EV93 predicts that Pb<sub>2</sub>HgSTe<sub>2</sub> [P-3m1] (remark: doubtful: the gap is so narrow that the bands may be crossed or inverted) has a computed smallest direct gap of 0.877 eV.
In the lab, unstrained SiO2 (P42/mnm) shows an optical gap of 8.75 eV (single crystal, 290 K, optical absorption threshold). PBEsol gives α-cristobalite SiO<sub>2</sub> (+2% biaxial (100) strain at constant perpendicular cell length) a computed smallest direct gap of 5.524 eV.
HSE06 predicts that rubidium potassium gold arsenide (RbKAuAs) [P2<sub>1</sub>/m] (biaxial ε<sub>∥</sub> = -2.25%, (010) plane) has a computed smallest direct gap of 1.583 eV.
HSE06 predicts that lead zinc oxide (PbZn<sub>3</sub>O<sub>4</sub>) [P-4m2] has a computed smallest direct gap of 2.185 eV and a directional harmonic mean hole mass ⟨1/m<sub>h</sub>*⟩⁻¹ of 1.439 m_e.
evGW0@PBEsol gives sodium lead cadmium chloride (Na<sub>2</sub>PbCdCl<sub>6</sub>) [R3] ([1-100] axis strained uniaxially by +1.5%) a computed smallest direct gap of 5.833 eV.
GW (G0W0 from HSE06) predicts that Li<sub>2</sub>TlAsCl<sub>6</sub> [R-3] has a computed smallest direct gap of 4.939 eV.
LAK predicts that Sr2AuN [R-3m] has a computed smallest direct gap of 1.085 eV.
HSE06 predicts that rubidium copper gold carbide (Rb<sub>2</sub>CuAuC<sub>4</sub>) [Pmmm] (at a pressure of 0.5 GPa) has a computed smallest direct gap of 3.009 eV.